Simulation summary

According to PBEsol, Cd2Zn2SeTe3 (space group Pmm2) (remark: without LO-TO splitting) has a highest Γ-point phonon frequency of 193 cm-1.
At the PBEsol level, Pd6AgAu3Sb2 (space group Cm) shows a DOS within ~0.4 eV of E_F of 0.430 states/eV per atom, an arithmetic mean of the Voigt and Reuss shear moduli of 31.86 GPa, a VRH Young's modulus of 89.69 GPa, a Poisson's ratio (Hill) of 0.408, a longitudinal sound velocity v_l (polycrystalline) of 3.907 km s⁻¹ and a transverse wave speed c_T in a polycrystalline solid of 1.543 km s⁻¹.
According to PBEsol, the lithium lanthanum rhodium antimonide LiLaRhSb (space group F-43m, #216) (remark: doubtful) has a relative permittivity ε_r (electronic contribution, averaged over directions) of 21.36 and a polarization-averaged long-wavelength refractive index of 4.622.
At the r2SCAN level, Au (space group Fm-3m) (-1.5% uniaxial strain along [001]) (remark: doubtful: the k-mesh, or the interpolation on it, may be too coarse) shows a ρ of 18.66 g cm⁻³ and an average Poisson strain of 0.778 %. When unstrained Au (Fm-3m) is measured, the density is 19.3 g/cm³ (pure).
At the mBJ level, NiC2N2SeS (space group Cm, #8) (remark: doubtful) shows a hole effective mass (harmonic mean over directions) of 0.869 mₑ.
According to DD-r²SCANH, BiOF (bismuthyl fluoride) (space group R-3m, #166) has a calculated minimum direct band gap of 5.326 eV. In experiments on BiOF (P4/nmm), the band gap is 3.4 eV.
At the PBEsol level, the gold copper vanadium selenide AuCu2VSe4 (space group P-42m, #111) (remark: without LO-TO splitting) shows a highest Γ-point phonon frequency of 329 cm-1.
According to r2SCAN, L10 PtCo (space group P4/mmm, #123) has a lowest ω_opt(Γ) (< 0 if imaginary) of 156.4 cm-1.
At the HSE06 level, AuSr2O2Br (space group R-3m, #166) shows a m_e* of 0.59 mₑ.
At the r²SCAN+rVV10 level, MgC2 (magnesium dicarbide) (space group P4_2/mnm, #136) shows an atomic volume of 12.6 Å³/atom.
At the PBEsol level, LiNa3H4Se4 (space group P1, #1) shows a relative permittivity ε_r (electronic contribution, averaged over directions) of 3.143 and a polarization-averaged long-wavelength refractive index of 1.773.
According to r2SCAN, WSnO4 (space group Pnna) (+0.5% biaxial strain in the (001) plane) (remark: without LO-TO splitting) has a highest Γ-point phonon frequency of 973 cm-1. Measurements on unstrained WSnO4 (Pnna) find a highest zone-centre phonon of 778 cm⁻¹ (powder, micro-Raman spectroscopy).
At the EV93 level, the scandium yttrium aluminum nitride Sc2YAl2N5 (space group R3m, #160) shows a m_e* of 0.32 mₑ.
According to rev-vdW-DF2, RhAuCuZn intermetallic (space group Pmmm, #47) has a DOS within ~0.2 eV of E_F of 0.558 states/eV per atom and a ⟨v_F⟩ of 4.243 10⁵ m/s.
At the r2SCAN level, the nickel rhodium fluoride NiRhF6 (space group R-3, #148) (under biaxial strain of -2.4% in the (0001) plane) shows a calculated band gap of 0.22 eV.
At the PBEsol level, Ta4BN (space group I-4m2) shows an atomic volume of 13.9 Å³/atom.
At the WC level, LaVO4 (lanthanum orthovanadate) (space group P4/nbm, #125) (under 3 GPa) shows an atomic volume of 12.9 Å³/atom. In experiments on LaVO4 (P21/c) at ambient pressure, the volume is 13.91 Å³/atom (diffraction).
According to revM06, the cesium potassium bromide CsK2Br3 (space group Immm, #71) (under 4 GPa) has a calculated band gap of 7.19 eV.
At the LDA level, the beryllium zinc sulfide BeZn3S4 (space group P-43m, #215) ([001] axis strained uniaxially by -0.8%) shows a static relative permittivity of 8.5.
At the TM level, IrCdRbBrCl5 (space group P1, #1) shows a m_e* of 2.27 mₑ.
According to HSE06, ScZr4Mg intermetallic (space group Cmmm, #65) has a formation energy of 0.06 eV atom⁻¹.
At the r²SCAN+D3(BJ) level, Mo2SeTe3 (space group Pm, #6) ([100] axis strained uniaxially by +1.5%) shows a cell parameter a of 6.393 Å, a lattice parameter b of 3.387 Å, a lattice parameter c of 6.916 Å, a ρ of 7.250 g cm⁻³, a mean NN distance of 2.641 Å and a distance from selenium to the closest atom in its first coordination shell of 2.496 Å.
At the r2SCAN level, Mg4NiCu intermetallic (space group I422, #97) shows an atomic volume of 17.3 Å³/atom.
At the r2SCAN level, the nickel iron antimonide Ni6FeSb (space group Cmmm, #65) shows an atomic volume of 11.8 Å³/atom.
At the MS1 level, Cs3KAu2AsP (space group Pm) shows a m_e* of 0.49 mₑ.
At the r2SCAN level, Mg3Hf3NiPd5 intermetallic (space group Cmm2, #35) (under 8 GPa) shows a DOS within ~0.4 eV of E_F of 0.543 states/eV per atom.
According to r2SCAN, InYGe2O7 (space group C2, #5) (under biaxial strain of +1% in the (001) plane) has a lowest ω_opt(Γ) (< 0 if imaginary) of 95.76 cm-1, a relative permittivity ε_r (electronic contribution, averaged over directions) of 3.447 and a polarization-averaged long-wavelength refractive index of 1.857.
According to r2SCAN, SnPbCl4 (space group P-1) has a lowest ω_opt(Γ) (< 0 if imaginary) of 34.71 cm-1, a relative permittivity ε_r (electronic contribution, averaged over directions) of 4.023 and a polarization-averaged long-wavelength refractive index of 2.006.
According to r2SCAN, the magnesium cadmium oxide Mg5CdO6 (space group P-6m2, #187) (in the Mg5ZnO6 lattice) has a median photon energy hν for optical transitions of 10.93 eV.
At the MS2 level, the lithium ruthenium fluoride LiRuF6 (space group P312, #149) (+2.4% biaxial strain parallel to (0001), zero out-of-plane strain) shows a maximum site-projected spin moment of 2.125 μB.
According to rVV10, TaNaOCl4 (space group C2, #5) (under biaxial strain of -1.6% in the (100) plane) has a strain energy of 5.322 meV per atom and a direction-averaged in-plane stress σ_ip (positive for tension) of -2.587 GPa.
According to rVV10+U, SrNiZnAl2 intermetallic (space group I4mm, #107) has an atomic volume of 19.7 Å³/atom.